Simulation summary

Crystal  Symmetry  System  lab value  Theory  Volume [Å³ per atom]
reidite (zirconium(IV) silicate)  I41/a  under 15 GPa  ZrSiO4 (I41/a) at ambient pressure: volume = 10.09 Å³/atom (diffraction)  r²SCAN  9
HfZr3SSe7  P3m1  -  -  HSE06+D3(BJ)  23
ordered Zn0.75Cd0.25S  Amm2  -  -  PBEsol+D3  21
Ti3S2Se2Te2  P3m1  -  -  LDA  21
IrPt3Rh4  R-3m  -  -  r²SCAN  14
CrPdFe4  F-43m  -  -  HSE06  14
Bi4Se3O4  Amm2  biaxially strained by -2.4% in the (010) plane  -  PBEsol  19
ordered Ca2MgSb1.5As0.5  Cm  -  -  PET-MAD-S 1.6 (machine-learned potential)  29
TiPdNiSn  F-43m  -  -  OFR2  15
Ba2MgSe2Cl2  I4/mmm  -  -  BLYP  33
CdZn6Te7  R3m  -  -  PBEsol  29
Ti3VRu4  Im-3m  -  -  r²SCAN  14